Volume: theory against experiment

C9H10ClFO2S (P-1): calculated: r2SCAN+rVV10 10.07 Å³/atom | expt.: 10.88 Å³/atom (298 K, diffraction)
raspite (PbWO4) (P21/c): calculated: DFT (PBE) 15.82 Å³/atom; HSE06 hybrid DFT 15.43 Å³/atom; r2SCAN meta-GGA 15.16 Å³/atom | expt.: 14.89 Å³/atom (diffraction)
Cs2CoF6 (Fm-3m): calculated: PET-OMat-S (machine-learned potential) 20.84 Å³/atom; r2SCAN meta-GGA 19.59 Å³/atom; CHGNet 0.3.0 (machine-learned potential) 21.64 Å³/atom | expt.: 19.68 Å³/atom (diffraction)
YbCu (Pnma): calculated: r2SCAN meta-GGA 21.53 Å³/atom; r2SCAN+rVV10 21.06 Å³/atom | expt.: 23.21 Å³/atom (diffraction); 23.26 Å³/atom (diffraction)
Na9ScMo6O24 (R-3): calculated: r2SCAN meta-GGA 15.36 Å³/atom | expt.: 15.60 Å³/atom (295 K, diffraction)
Cu2C6N5H4Br (Cc): calculated: r2SCAN+rVV10 11.18 Å³/atom | expt.: 11.77 Å³/atom (293 K, diffraction)
Cs2MgH4 (Pnma): calculated: r2SCAN meta-GGA 23.28 Å³/atom; r2SCAN+rVV10 22.5 Å³/atom | expt.: 23.59 Å³/atom (diffraction)
C4H8CdO6 (P21/c): calculated: r2SCAN+rVV10 8.77 Å³/atom | expt.: 9.97 Å³/atom (293 K, diffraction)
Pr2Ru3Ge5 (P4/mnc): calculated: DFT (PBEsol) 17.75 Å³/atom; r2SCAN meta-GGA 18.17 Å³/atom | expt.: 17.77 Å³/atom (298 K, diffraction)
Ba2NiTeO6 (R-3m): calculated: r2SCAN+U 13.99 Å³/atom; PBE+U 14.36 Å³/atom; r2SCAN meta-GGA 13.94 Å³/atom | expt.: 13.87 Å³/atom (diffraction)
C4H6PtS6 (P21/c): calculated: r2SCAN+rVV10 14.48 Å³/atom | expt.: 14.90 Å³/atom (100 K, diffraction)
RbCuPdF5 (Pnma): calculated: r2SCAN meta-GGA 15.1 Å³/atom; r2SCAN+U 15.08 Å³/atom | expt.: 16.70 Å³/atom (diffraction)
Ca(NH3)(H5BN)2 (P21/c): calculated: r2SCAN+rVV10 8.17 Å³/atom | expt.: 8.99 Å³/atom (298 K, diffraction)
PbBi6Te10 (R-3m): calculated: DFT-LDA 33.32 Å³/atom; GFN1-xTB (tight binding) 30.41 Å³/atom; PET-OMat-S+D3(BJ) (machine-learned potential) 33.72 Å³/atom | expt.: 33.75 Å³/atom (diffraction)
C2H3N3OS (P-1): calculated: r2SCAN+rVV10 10.58 Å³/atom | expt.: 11.48 Å³/atom (296 K, diffraction)
vysotskite (PdS): calculated: r2SCAN meta-GGA 17.38 Å³/atom; DFT (PBE) 17.67 Å³/atom; HSE06 hybrid DFT 17.22 Å³/atom | expt.: 17.07 Å³/atom (diffraction); 17.08 Å³/atom (diffraction)